Simulation summary

cubic perovskite CsHgF3 (Pm-3m) (at 5 GPa) was studied in HSE06@PBE, where its computed VBM–CBM gap equals 2.57 eV. InAgAu (F-43m, #216) was studied in PET-MAD-S 1.6 (machine-learned potential), where its compression modulus equals 77 GPa. Within RPBE, WC-type tantalum nitride is found to have a density of states N(E) averaged over approximately EF ± 0.4 eV of 0.054 states/eV per atom. Within PBEsol, TiSiC2 (P3m1) (remark: doubtful) is found to have a conduction-band effective mass of 0.26 m_0. Within LDA, NaTl-type GaLi (remark: doubtful) is found to have a density of states N(E) averaged over approximately EF ± 0.4 eV of 0.136 states/eV per atom. Within rVV10, D022 titanium trialuminide (at 9 GPa) is found to have a lowest zone-center optical phonon frequency (negative if imaginary) of 221.7 cm⁻¹. In the lab, HfN (Fm-3m) at ambient pressure shows a volume of 11.53 Å³/atom (diffraction). rock-salt hafnium nitride (Fm-3m, #225) (at 1.5 GPa) was studied in r2SCAN, where its volume per atom equals 11.5 Å³ per atom. Experimentally, unstrained BN (hexagonal (α-BN), P63/mmc) has a thermal conductivity of 2.9 W/(m K) (along c). Experimentally, unstrained BN (hexagonal, P63/mmc) has a thermal conductivity of 400 W/(m K) (in the basal plane). Experimentally, unstrained BN (phase not stated) has a thermal conductivity of 60 W/(m K) (ceramic, 298 to 373 K). w-boron nitride (-2% biaxial strain in the (10-10) plane) was studied in PET-OMat-S (machine-learned potential), where its lowest zone-center optical phonon frequency (negative if imaginary) equals 443.6 cm⁻¹, its mean κ_lat (T = 300 K) equals 787.4 W/m-K, its 300 K lattice thermal conductivity (LTC) transverse to the c axis equals 812.8 W/m-K, its κL along the c axis at 300 K equals 736.8 W/m-K and its isotropic average of the lattice thermal conductivity tensor at 300 K in the absence of isotopic disorder equals 1412 W/m-K.